First-principles data

[r²SCAN with independent particles and HSE06's gap, at long wavelengths] spinel cadmium chromium sulfide, at the r2SCAN geometry: refractive index = 2.74, birefringence = 0.000 [experiment: refractive index = 2.84 (polycrystal, at 10000 nm, hot-pressed)]
[r²SCAN0] CaTe₂O₅ (space group P2₁/c, monoclinic) (remark: of the electrons alone, at long wavelengths): refractive index = 1.80, birefringence = 0.142
[r²SCAN with independent particles and HSE06's gap, at 589 nm] Eu₂W₃O₁₂ (europium(III) tungstate) (space group C2/c, monoclinic), at the r2SCAN geometry: refractive index = 2.03, birefringence = 0.0772
[GGA-PBE] SrGa2S4 (space group Fddd) (remark: of the electrons alone, at long wavelengths): refractive index = 2.29, birefringence = 0.254
[HSEsol] rock-salt ytterbium monosulfide (space group Fm3̄m, cubic) (remark: of the electrons alone, at long wavelengths): refractive index = 2.66, birefringence = 0.000
[revPBE+D3] spinel cadmium chromite (remark: of the electrons alone, at long wavelengths): refractive index = 2.45, birefringence = 0.000
[GGA-PBEsol] RbCoF3 (space group Pm-3m) (remark: of the electrons alone, at long wavelengths): refractive index = 1.85, birefringence = 0.000 [experiment: refractive index = 1.504 (powder, at 589 nm, grain immersion)]
[PBE+D3] wulfenite (PbMoO4) (space group I41/a) (remark: D3 may have made this false; of the electrons alone, at long wavelengths): refractive index = 2.29, birefringence = 0.0973 [experiment: refractive index = 2.3, size of the birefringence = 0.12 (wulfenite, single crystal, at 589 nm)]
[LDA] scheelite strontium tungstate (space group I4₁/a, tetragonal) (remark: of the electrons alone, at long wavelengths): refractive index = 1.94, birefringence = 0.0186 [experiment: refractive index = 1.8696 (scheelite, at 546.1 nm, in the basal plane)]
[GGA-PBE] KTiO(AsO₄) (potassium titanyl arsenate) (space group Pna2₁, orthorhombic) (remark: of the electrons alone, at long wavelengths): refractive index = 1.93, birefringence = 0.110 [experiment: size of the birefringence = 0.0863 (at 1064 nm)]
[B3LYP] CdCl2-type nickel iodide (space group R3̄m, rhombohedral) (remark: it relaxed far from the starting structure; of the electrons alone, at long wavelengths): refractive index = 1.93, birefringence = 0.658
[r²SCAN with independent particles and HSE06's gap, at 589 nm] villiaumite (sodium fluoride), at the r2SCAN geometry: refractive index = 1.33, birefringence = 0.000 [experiment: refractive index = 1.327 (villiaumite, at 589 nm)]
[r²SCAN+D3] BaTi₄O₉ (barium tetratitanate) (space group Pmmn, orthorhombic) (remark: of the electrons alone, at long wavelengths): refractive index = 2.28, birefringence = 0.0747 [experiment: refractive index = 2.38 (orthorhombic, at 589 nm, least principal value)]
[r²SCAN+rVV10 with independent particles and G0W0's gap] AgInTe₂ (silver indium telluride) (space group I4̄2d, tetragonal), structure relaxed with r2SCAN+rVV10 (remark: at long wavelengths): refractive index = 3.00 [experiment: refractive index = 3.4 (chalcopyrite)]
[r²SCAN0] YAP (yttrium orthoaluminate) (remark: of the electrons alone, at long wavelengths): refractive index = 1.89, birefringence = 0.0236 [experiment: refractive index = 1.95 (298 K, Ce-activated), size of the birefringence = 0.017 (single crystal, at 589 nm)]
[LDA] Be₃Al₂Si₆O₁₈ (beryllium aluminum silicate) (space group P6/mcc, hexagonal) (remark: of the electrons alone, at long wavelengths): refractive index = 1.59, birefringence = 0.000623 [experiment: refractive index = 1.575 (beryl, single crystal, at 589 nm, mean index, emerald variety), size of the birefringence = 0.006 (beryl, at 589 nm, uniaxial negative)]
[r²SCAN] CaSi₂B₂O₈ (space group Pnma, orthorhombic) (remark: of the electrons alone, at long wavelengths): refractive index = 1.64, birefringence = 0.00449 [experiment: refractive index = 1.633 (danburite, at 589 nm), size of the birefringence = 0.006 (danburite, single crystal, at 589 nm)]
[HSE06] (NH₄)₆Sb₄(SO₄)₃F₁₂ (space group P3, trigonal), HSE06+D3-optimized structure (remark: of the electrons alone, at long wavelengths): refractive index = 1.56, birefringence = 0.00888
[r²SCAN with independent particles and r²SCAN's gap, at long wavelengths] YVO4 (space group I41/amd), on the r2SCAN structure: refractive index = 2.13, birefringence = 0.193 [experiment: refractive index = 2.1 (tetragonal, single crystal, average index), size of the birefringence = 0.2268 (single crystal, at 589 nm, positive uniaxial)]
[HSEsol] rock-salt barium oxide (space group Fm3̄m, cubic) (remark: of the electrons alone, at long wavelengths): refractive index = 1.93, birefringence = 0.000 [experiment: refractive index = 1.98 (rock-salt, at 589 nm)]
[revPBE+D3] stibnite (antimony trisulfide) (remark: of the electrons alone, at long wavelengths): refractive index = 4.02, birefringence = 0.744 [experiment: refractive index = 4.49 (stibnite, single crystal, at 589 nm, smaller of two measured principal indices), size of the birefringence = 0.75 (stibnite, single crystal, at 589 nm, difference of two measured principal indices)]
[HSE06+D3] bismuth magnesium vanadium oxide (BiMg₂VO₆) (space group Pnma, orthorhombic) (remark: of the electrons alone, at long wavelengths): refractive index = 1.91, birefringence = 0.131
[revPBE+D3] fluorite cadmium fluoride (space group Fm3̄m, cubic) (remark: of the electrons alone, at long wavelengths): refractive index = 1.68, birefringence = 0.000 [experiment: refractive index = 1.56 (at 589 nm, 298 K)]
[GGA-PBE] delafossite copper aluminum oxide (space group R3̄m, rhombohedral) (remark: of the electrons alone, at long wavelengths): refractive index = 2.36, birefringence = 0.322
[GGA-PBE] rock-salt lead telluride (space group Fm3̄m, cubic) (remark: of the electrons alone, at long wavelengths): refractive index = 5.15, birefringence = 0.000 [experiment: refractive index = 5.73 (extrapolated to infinite wavelength)]
[B3LYP] KTP-type thallium titanyl phosphate (remark: of the electrons alone, at long wavelengths): refractive index = 1.94, birefringence = 0.0473
[HSE06] LiCuVO4 (space group Imma) (remark: of the electrons alone, at long wavelengths): refractive index = 2.03, birefringence = 0.217
[PBE+U] spinel manganese ferrite (remark: of the electrons alone, at long wavelengths): refractive index = 2.53, birefringence = 0.000 [experiment: refractive index = 2.3 (jacobsite, at 589 nm)]
[r²SCAN] BaTe4O9 (space group C2/c) (remark: of the electrons alone, at long wavelengths): refractive index = 2.02, birefringence = 0.188
[HSE06] sylvite (potassium chloride), structure relaxed with r2SCAN+rVV10 (remark: on the structure from r²SCAN+rVV10, of the electrons alone, at long wavelengths): refractive index = 1.50, birefringence = 0.000 [experiment: refractive index = 1.49 (at 1064 nm)]
[revPBE+D3] rock-salt sodium iodide (remark: of the electrons alone, at long wavelengths): refractive index = 1.85, birefringence = 0.000 [experiment: refractive index = 1.85 (emission peak 415 nm)]
[RPBE] B₄C (boron carbide) (space group Cm, monoclinic) (remark: of the electrons alone, at long wavelengths): refractive index = 2.66, birefringence = 0.0449 [experiment: B4C (R-3m): refractive index = 3.19 (at 18500 nm)]